## Ge3Si3C (Cm), [001] axis strained uniaxially by -1%
PBEsol results
computed band gap: 0.00 eV

## rutile TiO2 (P4_2/mnm), pressure: 6 GPa
TASK results
remark: doubtful
mean electron mass: 0.90 m_e
expt.: TiO2 (anatase, I41/amd) at ambient pressure: electron mass 1 m_e (single crystal)

## CaCoF5 (C2/c)
PBE+U results
volume: 14.6 Å³/atom

## MgSnP2C2 (Pmm2)
LDA results
remark: doubtful: it relaxed to a cell whose proportions differ from the given one's by over 8%
density of states within about 0.2 eV of the Fermi level: 0.331 states/eV per atom

## GeSSe, free-standing 2D crystal
r²SCAN results
remark: doubtful
ionization energy: 6.12 eV

## AlP (P6_3mc), lattice parameters set to AlAs values
mBJ results
computed band gap: 2.77 eV
expt.: unstrained AlP (phase not stated): band gap 2.45 eV (approximate)

## Fe2PtNi (Cmmm)
PBE results
density of states within about 0.2 eV of the Fermi level: 0.617 states/eV per atom
mean Fermi velocity: 4.272 10⁵ m/s
spin polarisation near the Fermi level: -41.06 %
largest spin moment on one atom: 2.697 μB

## NiCo2CuAl2 (P-4m2)
SevenNet-0 (machine-learned potential) results
energy of formation: 0.07 eV/atom

## KLi2PS4 (I-42m)
PBE results
computed band gap: 2.46 eV

## MoSiC2 (P3m1), +1.6% biaxial strain in the (10-10) plane
PET-OMat-S (machine-learned potential) results
energy relative to the unstrained cell: 6.753 meV/atom
mean in-plane stress, positive in tension: 5.772 GPa

## MnTa2Fe (P4/mmm)
PBE results
density of states within about 0.2 eV of the Fermi level: 0.635 states/eV per atom
mean Fermi velocity: 3.700 10⁵ m/s
spin polarisation near the Fermi level: 56.38 %
largest spin moment on one atom: 0.922 μB

## LuAgS2 (I4_1/amd), +1.6% (100) biaxial strain
r²SCAN results
volume: 21.5 Å³/atom

## NaCl-type YSb, lattice parameters set to YBi values
PBEsol results
density of states within about 0.2 eV of the Fermi level: 0.147 states/eV per atom
shear modulus (Hill average): 33.54 GPa
Young's modulus (Hill average): 82.68 GPa
elastic constant C11: 125.6 GPa
elastic constant C12: 14.52 GPa
elastic constant C44: 23.62 GPa

## ZrTiSn2S8, free-standing 2D crystal, biaxial strain ε_∥ = +1.5%
PET-OMat-S (machine-learned potential) results
energy relative to the unstrained cell: 4.091 meV/atom
mean in-plane stress, positive in tension: 1.098 N/m

## HfSnS2Se2, free-standing 2D crystal
PBE results
work function: 6.15 eV

## ZrTaCN (P4/mmm), [001] axis strained uniaxially by +1.6%
r²SCAN results
volume: 11.8 Å³/atom

## SnSi3 (P3m1), +1.6% (0001) biaxial strain
PW91 results
volume: 25.0 Å³/atom

## ZrTiSi4 (F222)
r²SCAN results
lattice constant a: 4.952 Å
lattice constant b: 8.490 Å
lattice constant c: 8.769 Å
density: 4.530 g/cm³
mean distance to the nearest neighbour: 2.596 Å
shortest distance from Si to its first shell of neighbours: 2.575 Å

## PbRuO3 (Imma)
LDA results
net moment: 0.17 μB/atom

## NbSSe (P-3m1)
LDA results
computed band gap: 0.00 eV

## CoCu (P-6m2), [11-20] axis strained uniaxially by -0.8%
PBEsol results
lattice constant a: 2.460 Å
lattice constant c: 4.167 Å
density: 9.369 g/cm³
mean distance to the nearest neighbour: 2.438 Å
shortest distance from Co to its first shell of neighbours: 2.438 Å
longest distance from Co to its first shell of neighbours: 2.521 Å

## La2FeAlO6 (R-3), +0.8% biaxial strain in the (0001) plane
PBEsol results
remark: doubtful: the run may have ended in a false, metastable or unconverged electronic or spin state
net moment: 0.10 μB/atom

## rock-salt LiCl, +4.5% (110) biaxial strain
r²SCAN results
static permittivity: 26.1
expt.: unstrained LiCl (NaCl type, Fm-3m): static permittivity 12 (infrared reflectivity oscillator fit)

## Sb2O5 (P2_1/c), pressure: 5 GPa
r2SCAN+rVV10 results
computed smallest direct gap: 1.269 eV

## Cu2GaAlO4 (P-3m1)
PBE results
energy of formation: -1.65 eV/atom

## LiC (Immm), +4.5% biaxial strain in the (001) plane
PBEsol results
longest distance from Li to its first shell of neighbours: 2.518 Å

## Bi3Sb5 (R3m), +1.5% (0001) biaxial strain
PBEsol results
strain normal to the (0001) plane: -1.569 %

## LaZnFeO4 (R3m)
PET-OMat-S (machine-learned potential) results
shear modulus (Hill average): 42.74 GPa
Young's modulus (Hill average): 115.1 GPa
elastic constant C11: 168.7 GPa
elastic constant C12: 89.02 GPa
elastic constant C13: 111.2 GPa
elastic constant C33: 172.6 GPa

## Sc2GaN3 (Immm), [100] axis strained uniaxially by +2.4%
PBEsol results
volume: 10.8 Å³/atom

## TiCl4 (P2/c), lattice parameters set to HfCl4 values
PBE results
computed band gap: 2.36 eV

## zinc-blende ZnSe (F-43m)
GW (G0W0@PBE) results
computed band gap: 2.11 eV
expt.: band gap 2.67 eV (300 K, direct)

## MoAl3 (I4/mmm), -0.8% uniaxial strain along [110]
PBE results
volume: 15.1 Å³/atom
expt.: unstrained MoAl3 (Cm): volume 15.11 Å³/atom (diffraction)